Computed values

formula; symmetry; system; theory; remark; result; experimental value
VAl12; Im-3; (001) surface, 7.5 Å film; DFT (r2SCAN); -; "spin polarization near the Fermi level 1.64 %; maximum atom-resolved spin moment 1.556 μB"; -
GdPd2Ga2Si; Cmmm; -; DFT (PBEsol); -; average bond length from Si to its 8 closest atoms 2.581 Å; -
Pd2Ag7; P-31m; -; EAM (force field); -; "Hill-averaged shear modulus G_H 34.82 GPa; Hill Young's modulus E_H 94.49 GPa; second-order elastic constant C11 170.4 GPa; second-order elastic constant C12 87.55 GPa; second-order elastic constant C13 73.87 GPa; second-order elastic constant C33 178.2 GPa"; -
In2GaAsSb2; I-4m2; neutral Ga-on-Sb antisite, 30-atom cell, from the pure elements; r2SCAN+SOC; doubtful: it includes the strain energy of another functional's geometry; energy of formation 1.39 eV; -
(110) Zr₂Ti₂CrN₅ surface; I4mm; 8.7 Å slab; DFT (PBEsol); not the ground state; E_vac − E_F 2.73 eV; -
FeCuO3; R-3; (0001) surface, 9.1 Å film; r2SCAN+rVV10; "not the ground state; doubtful: it includes the strain energy of another functional's geometry"; surface energy per unit area 0.82 J m⁻²; -
(110) Ta₃In surface; P4/mmm; 7.2 Å slab; SG4; -; surface energy per unit area 2.24 J m⁻²; -
BaAl₂Si₂; I4/mmm; Vac_{Al}⁰, relative to the pure elements, supercell of 25 atoms; DFT (PBEsol); -; energy of formation 1.37 eV; -
ordered Mg₀.₄Cd₀.₆Se₀.₄Te₀.₆; Cm; -; PBEsol+D3(BJ); -; "computed max. energy gap near E_F 1.063 eV; computed occupied-unoccupied gap 1.063 eV"; -
NiAg₂Cu₄; I4mm; -; DFT (r2SCAN); -; "lattice parameter along the a axis 2.791 Å; c lattice constant 23.27 Å; theoretical density 9.683 g/cc; avg. NN distance r_NN 2.516 Å; separation of the closest pair of atoms 2.429 Å"; -
(101) Rb₂TeBr₆ surface; I4/m; 18.6 Å slab; rSCAN; -; ionisation energy 6.31 eV; -
ordered Sn₀.₁₂₅Si₀.₈₇₅; P2/m; As_{Si} (site 5 of 7), sublattice concentration 1/28; hybrid DFT (HSE06); -; computed occupied-unoccupied gap 0.000 eV; -
ordered BaSrZn₀.₅Hg₀.₅Bi₂; Cm; -; DFT-LDA; doubtful: it includes the strain energy of another functional's geometry; alloy formation enthalpy from the Cmc21 parent compounds BaSrZnBi₂ and BaSrHgBi₂ 0.571 meV atom⁻¹; -
Au₄In₂Sb; P2₁/m; Vac_{Au}⁰ (8-fold site), relative to the pure elements, supercell of 28 atoms; DFT (PBEsol); -; energy of formation 0.53 eV; -
TlC4O2F2; P-1; -; DFT (PBEsol); -; "lattice parameter along the a axis 3.783 Å; lattice parameter b 6.872 Å; c lattice constant 10.10 Å"; a = 3.718, b = 6.76, c = 10.202 Å (293 K, X-ray diffraction, on the paper's own axes)
YSc₂AlO₆; R3; Sn_{Al}, sublattice concentration 1/4; HLE17; -; "net spin magnetisation per cell 1.012 μB; maximum atom-resolved spin moment 0.335 μB"; -
Ge₃Sb₂Se₂Te₄; Cm; Vac_{Te}⁰ (site 2 of 4), simulation box of 33 atoms; rVV10; doubtful: it relaxed to a cell whose proportions differ from the given one's by over 8%; electronic density of states near the Fermi level (within about 0.4 eV) 0.302 states/eV per atom; -
AcHO2; P21/m; (100) surface, 8.7 Å film; DFT (r2SCAN); -; computed E_g 3.43 eV; -
ScGeO; P4/nmm; Se_{O}, sublattice concentration 1/8; hybrid DFT (HSE06); -; energy of substitution 6.47 eV; -
SrCrO4; I41/a; -; DFT (PBEsol); without LO-TO splitting; highest optical phonon frequency at Γ 934 1/cm; SrCrO4 (P21/c): highest zone-centre phonon 970 cm⁻¹ (single crystal, Raman spectroscopy)
SrEuAu₂Zn₄Ge₂; Amm2; -; MACE-MPA-0 (machine-learned potential); -; "S-wave velocity of the polycrystalline material 1.721 km/s; Debye temperature Θ_D from the average sound velocity 208.6 K"; -
Sn₂Si₅; P1; P_{Si} (site 7 of 10), sublattice concentration 1/20; hybrid DFT (HSE06); -; energy of substitution 0.53 eV; -
Li2HgBr4; P-42m; neutral Br vacancy, 28-atom cell; hybrid DFT (HSE06); doubtful; computed max. energy gap near E_F 1.612 eV; -
Sn₂HgS₃; I4/mmm; -; hybrid DFT (HSE06); -; computed E_g 0.00 eV; -